DFT results

Task: estimate the PET-OMat-S (machine-learned potential) result for monoclinic Ge₄SSeTe₂ [P2/m, No. 10].
Answer: formation energy per atom -0.12 eV/atom

Q: What does DFT (PBE) give for orthorhombic strontium lead titanium oxide SrPbTi₂O₆ [Pmm2, No. 25] (+2.4% [010] uniaxial strain)?
A: The lattice parameter a is 3.830 angstrom, the length of lattice vector b is 7.863 angstrom, the cell length c is 4.515 angstrom, the density ρ is 5.942 g/cm3, the avg. NN distance rNN is 2.005 angstrom and the minimum first-shell coordination distance d_min of Ti is 1.762 angstrom.

Q: What does DFT (PBEsol) give for Li6CdZn [R-3m] (-1.2% biaxial strain in the (0001) plane)?
A: The density of states within about 0.2 eV of the Fermi energy is 0.441 states/eV per atom, the elastic strain energy is 1.127 meV per atom and the direction-averaged in-plane stress σip (positive for tension) is -0.630 GPa.

Task: estimate the DFT (PBE) result for κ-AlFe₃C.
Answer: density of states within about 0.2 eV of the Fermi energy 0.977 states/eV per atom, near-EF spin polarization -51.19 % and max. atomic spin moment ms 1.019 μB

Task: estimate the DFT (PBEsol) result for hexagonal calcium silver arsenide CaAgAs [P6₃/mmc, No. 194].
Answer: cell volume per atom 21.7 Å^3/atom
In the lab, CaAgAs (P-62m) shows a volume of 21.32 Å³/atom (diffraction).

Q: What does DFT (PBE) give for trigonal Pt₂SSe₃ [P-3m1, No. 164] (12% unlike-species pairs, P-3m1 ordering) (remark: doubtful: it includes the strain energy of another functional's geometry)?
A: The formation energy per atom is -0.34 eV/atom.

Task: estimate the PBE+D3(BJ) result for cinnabar-type mercury oxide.
Answer: cell volume per atom 17.1 Å^3/atom
In experiments on HgO (Imm2), the volume is 16.13 Å³/atom (diffraction).

Task: estimate the GFN1-xTB (tight binding) result for trigonal W₄SSe₇ [P3m1, No. 156].
Answer: cell volume per atom 18.6 Å^3/atom

Task: estimate the DFT (PBE) result for rhombohedral In₂NAs [R3m, No. 160] (-3% (0001) biaxial strain).
Answer: (0001) out-of-plane strain 1.956 %

Q: What does DFT (PBE) give for Cd2MnZnTe4 [Cm] (+3% uniaxial strain along [100], other dimensions held)?
A: The max. atomic spin moment ms is 4.805 μB, the elastic strain energy is 5.901 meV per atom and the axial stress under uniaxial loading (tensile positive) is 1.799 GPa.

Q: What does DFT (PBE) give for TaZrN2 [P3m1] (on the lattice of TaNbN2)?
A: The density of states within about 0.2 eV of the Fermi energy is 0.710 states/eV per atom and the Fermi-surface average of vF is 2.946 10⁵ m/s.

Q: What does DFT (PBEsol) give for monoclinic yttrium scandium indium nitride YSc₂InN₄ [P2/m, No. 10] (sheared by +4.5% between the [100] and [010] axes)?
A: The elastic strain energy is 10.13 meV per atom and the σ_shear is 5.857 GPa.